{"formula": "AlGe", "sg": "P-1, #2", "xc": "DFT (PBEsol)", "unit-cell parameter a [Å]": 4.241, "length of lattice vector b [Å]": 4.251, "cell length c [Å]": 5.723, "density [g/cm3]": 3.962, "average nearest-neighbor distance ⟨dNN⟩ [Å]": 2.488}
{"formula": "K2In2As2O", "sg": "C2/m, #12", "xc": "HSE06 hybrid DFT", "theoretical VBM–CBM gap [eV]": 1.43}
{"formula": "KSr2Ca3", "sg": "P4/mmm", "xc": "PET-MAD-S 1.6 (machine-learned potential)", "average volume per atom [Å³/atom]": 51.0}
{"formula": "AlSb", "sg": "F-43m", "case": "+2% biaxial strain in the (111) plane", "xc": "PBEsol+SOC", "average volume per atom [Å³/atom]": 30.2, "observed": "unstrained AlSb (F-43m): volume = 28.86 Å³/atom (diffraction)"}
{"formula": "Cd2Zn3STe4", "sg": "R3m, #160", "xc": "Stillinger-Weber (force field)", "shear modulus (VRH average) [GPa]": 21.23, "polycrystalline Young's modulus (Hill) [GPa]": 56.10, "elastic stiffness c11 [GPa]": 78.63, "elastic stiffness c12 [GPa]": 38.04, "elastic stiffness c13 [GPa]": 36.49, "elastic stiffness c33 [GPa]": 91.98}
{"formula": "BaAgGe", "sg": "P4/nmm, #129", "xc": "r2SCAN meta-GGA", "formation energy from the elements [eV atom⁻¹]": -0.38}
{"formula": "CoCrN2", "sg": "P6_3mc, #186", "case": "same cell size and shape as CoMoN2", "xc": "PET-OMat-S (machine-learned potential)", "lowest optical-branch frequency at the BZ center (negative for an imaginary mode) [cm-1]": 69.75}
{"formula": "ScZr2Al6", "sg": "P6/mmm", "xc": "optB88-vdW", "density of states N(E) averaged over approximately EF ± 0.2 eV [states/eV per atom]": 0.373}
{"formula": "HfMoGe", "sg": "Pnma, #62", "case": "+4.5% (100) biaxial strain", "xc": "SevenNet-l3i5 (machine-learned potential)", "lowest optical-branch frequency at the BZ center (negative for an imaginary mode) [cm-1]": 69.24}
{"formula": "BaCu2SiTe3Se", "sg": "Cm, #8", "xc": "rev-vdW-DF2", "hole effective mass (harmonic mean over directions) [mₑ]": 0.476}
{"formula": "GaAl3N4", "sg": "R3m, #160", "xc": "HSE06 hybrid DFT", "theoretical VBM–CBM gap [eV]": 4.17, "observed": "Al0.75Ga0.25N (alloy, wurtzite, P63mc): band gap = 5.25 eV (film, 300 K, deep-UV photoluminescence)"}
{"formula": "SrAlGaSe4", "sg": "Ama2, #40", "xc": "HSE06 hybrid DFT", "theoretical lowest direct band-gap energy E_dir [eV]": 3.461}
{"formula": "CsIrS2", "sg": "P6_3/mmc, #194", "xc": "SOGGA11", "formation energy from the elements [eV atom⁻¹]": -0.29}
{"formula": "Li3MoS3F3", "sg": "R3, #146", "xc": "DFT-LDA", "hole effective mass (harmonic mean over directions) [mₑ]": 0.384}
{"formula": "CsKPdI3Cl", "sg": "Pm, #6", "xc": "DFT (PBEsol)", "theoretical VBM–CBM gap [eV]": 0.99}
{"formula": "MgCd5S2Te4", "sg": "P3m1, #156", "xc": "HSE06 hybrid DFT", "lowest optical-branch frequency at the BZ center (negative for an imaginary mode) [cm-1]": 20.88}